According to DFT (PBE), LaMoGe3 (P63/mmc) has an elastic modulus C33 of 182.3 GPa, an elastic modulus C44 of 65.68 GPa, a Poisson's ratio ν_H in the Hill approximation of 0.242, a polycrystalline longitudinal sound velocity of 5.077 km s⁻¹, a speed of sound (shear waves, polycrystal) of 2.963 km s⁻¹ and a θ_D from the mean sound velocity of 357.9 K.
At the PW91 level, Ge-III shows an elastic modulus C33 of 73.31 GPa, an elastic modulus C44 of 42.76 GPa, a Poisson's ratio ν_H in the Hill approximation of 0.185, a theoretical Vickers hardness (H_v, empirical model) of 6.232 GPa, a polycrystalline longitudinal sound velocity of 4.389 km s⁻¹ and a speed of sound (shear waves, polycrystal) of 2.729 km s⁻¹. In experiments on Ge (Fd-3m), the Poisson's ratio is 0.278 (close to -s12/s11, cube-axis value) and the longitudinal speed of sound is 5.41 km/s. In experiments on Ge (cubic, Fd-3m), the transverse speed of sound is 3.2 km/s. In experiments on Ge (diamond, Fd-3m), the Knoop hardness is 800 kgf/mm², or 7.85 GPa (298 K).
At the DFT (PBEsol) level, MgZnHf2O6 (R3) (on the lattice of MgZnGe2O6) shows an elastic modulus C33 of 348.7 GPa, an elastic modulus C44 of 82.42 GPa, a Poisson's ratio ν_H in the Hill approximation of 0.394, a polycrystalline longitudinal sound velocity of 6.524 km s⁻¹, a speed of sound (shear waves, polycrystal) of 2.729 km s⁻¹ and a θ_D from the mean sound velocity of 428.6 K.
According to DFT (PBEsol), Mg7La (P4/mmm) has an elastic modulus C33 of 49.90 GPa and an elastic modulus C44 of 37.35 GPa.
At the revPBE level, CdZn2 (P6/mmm) shows an elastic modulus C33 of 65.90 GPa, an elastic modulus C44 of 2.64 GPa and a Poisson's ratio ν_H in the Hill approximation of 0.406.
At the DFT-LDA level, hexagonal BN shows an elastic modulus C33 of 29.63 GPa, an elastic modulus C44 of 4.33 GPa and a Poisson's ratio ν_H in the Hill approximation of 0.221. Experimentally, BN (P63/mmc) has a C33 of 32 GPa (hexagonal), a C44 of 7.7 GPa (hexagonal layered, inelastic x-ray scattering) and a Poisson's ratio of 0.23 (hexagonal).
According to r2SCAN meta-GGA, NbN (I41md) has an elastic modulus C33 of 646.0 GPa, an elastic modulus C44 of 221.0 GPa, a Poisson's ratio ν_H in the Hill approximation of 0.203, a polycrystalline longitudinal sound velocity of 8.975 km s⁻¹, a speed of sound (shear waves, polycrystal) of 5.476 km s⁻¹ and a θ_D from the mean sound velocity of 812.9 K. Measurements on NbN (hexagonal epsilon-NbN, P63/mmc) find a Poisson's ratio of 0.272 (ceramic, 300 K, ultrasonic interferometry), a longitudinal speed of sound of 8.77 km/s (ceramic, 300 K, ultrasonic interferometry) and a transverse speed of sound of 4.91 km/s (ceramic, 300 K, ultrasonic interferometry). Measurements on NbN (phase not stated) find a Debye temperature of 309 K.
According to rVV10, Ti2CTe2 (I4/mmm) has an elastic modulus C33 of 36.27 GPa, an elastic modulus C44 of 14.94 GPa and a Poisson's ratio ν_H in the Hill approximation of 0.260.
At the DFT (PBEsol) level, CsGeBrI2 (P4/mmm) shows an elastic modulus C33 of 53.75 GPa, an elastic modulus C44 of 10.56 GPa, a Poisson's ratio ν_H in the Hill approximation of 0.259, a polycrystalline longitudinal sound velocity of 2.949 km s⁻¹, a speed of sound (shear waves, polycrystal) of 1.683 km s⁻¹ and a θ_D from the mean sound velocity of 165.9 K.
At the DFT-LDA level, Ca4P2O (I4/mmm) (on the lattice of Ca4As2O) shows an elastic modulus C33 of 113.4 GPa, an elastic modulus C44 of 40.95 GPa, a Poisson's ratio ν_H in the Hill approximation of 0.195, a polycrystalline longitudinal sound velocity of 6.750 km s⁻¹, a speed of sound (shear waves, polycrystal) of 4.153 km s⁻¹ and a θ_D from the mean sound velocity of 490.3 K.
At the GFN1-xTB (tight binding) level, WSSe (P-3m1) shows an elastic modulus C33 of 80.46 GPa, an elastic modulus C44 of 14.55 GPa and a Poisson's ratio ν_H in the Hill approximation of 0.233.
At the DFT-LDA level, In3AlO6 (R3) shows an elastic modulus C33 of 252.5 GPa, an elastic modulus C44 of 77.49 GPa, a Poisson's ratio ν_H in the Hill approximation of 0.313, a polycrystalline longitudinal sound velocity of 6.613 km s⁻¹, a speed of sound (shear waves, polycrystal) of 3.447 km s⁻¹ and a θ_D from the mean sound velocity of 512.2 K.
According to DFT (PBE), GaAl2As3 (P3m1) (at the lattice parameters of GaAl2P3) has an elastic modulus C33 of 182.3 GPa and an elastic modulus C44 of 35.44 GPa.
According to DFT (PBE), NaBaGaF6 (P312) has an elastic modulus C33 of 63.86 GPa and an elastic modulus C44 of 29.37 GPa.
According to DFT (PBE), AgBaGaF6 (P312) has an elastic modulus C33 of 53.24 GPa and an elastic modulus C44 of 22.67 GPa.
At the GFN1-xTB (tight binding) level, SiGe (P-3m1) shows an elastic modulus C33 of 144.1 GPa, an elastic modulus C44 of 30.90 GPa, a Poisson's ratio ν_H in the Hill approximation of 0.289, a theoretical Vickers hardness (H_v, empirical model) of 5.621 GPa, a polycrystalline longitudinal sound velocity of 5.898 km s⁻¹ and a speed of sound (shear waves, polycrystal) of 3.212 km s⁻¹.